First-principles data

- NbCuAl in I4mm, neutral H interstitial, 27-atom cell, from the pure elements: SevenNet-l3i5 (machine-learned potential) defect formation energy -0.2 eV
- Nb5Ru in P4/mmm: DFT-r2SCAN lattice parameter along the a axis 3.241 Å, unit cell dimension c 9.819 Å, mass density 9.107 g cm⁻³, nearest-neighbor distance averaged over all atoms 2.804 Å, shortest nearest-neighbor distance 2.778 Å
- Ga6P2As3Sb in #25, point defect Mg_{Ga} (site 1 of 4), 1 of 12 replaced: r²SCAN+SOC (remark: doubtful) ΔE_sub 0.3 eV
- TiLi2TeO6 in #146: PBE0 calculated electronic band gap 5.4 eV; vs experimental value: TiLi2TeO6 (Pnn2): band gap = 3.67 eV
- GaPt2Zr2 in #15, (010) surface plane, film 8.4 angstroms in thickness: DFT-HSE06 (remark: doubtful: it includes the strain energy of another functional's geometry) specific surface energy 1.8 J/m^2
- In2AgTe3I in #8, (010) surface plane, film 11.1 angstroms in thickness: DFT-HSE06 calculated minimum direct band gap 1.269 eV
- Al2Cu2PtRhTi2 in #115: HISS+SOC calculated electronic band gap 0.0 eV
- Zn4Pt3Rh in #123, point defect Mg_{Zn}, 1 of 16 replaced: PET-OMat-S (machine-learned potential) ΔE_sub -0.5 eV
- Ga4V8B3C in #160: DFT-PBEsol calculated electronic band gap 0.0 eV
- Fe3W in #221: DFT-r2SCAN calculated electronic band gap 0.0 eV
- AuKS3 in #15, point defect v_{K}^{0}, 30-atom simulation cell: MS1 calculated largest eigenvalue gap in the neighborhood of the Fermi level 2.062 eV, calculated ε(lowest unoccupied) − ε(highest occupied) 0.000 eV
- CoPtNi3Al3 in P4mm, neutral Ni-on-Co antisite, 32-atom cell: BEEF-vdW density of states within about 0.4 eV of the Fermi energy 0.691 states/eV per atom
- Ga2MgTe4 in #166, 2D sheet, layer number N = 1: DFT (LDA) ionisation energy 4.6 eV
- Ga4Au3CuSc4 in #6: PET-MAD-S 1.6 (machine-learned potential) heat of formation -0.7 eV atom⁻¹
- FeRuTaSc in #216, (110) surface plane, film 8.7 angstroms in thickness: DFT-PBEsol calculated electronic band gap 0.0 eV
- PbUO4 in #57: DFT-HSE06 lattice parameter along the a axis 5.588 Å, lattice constant b 7.979 Å, unit cell dimension c 8.249 Å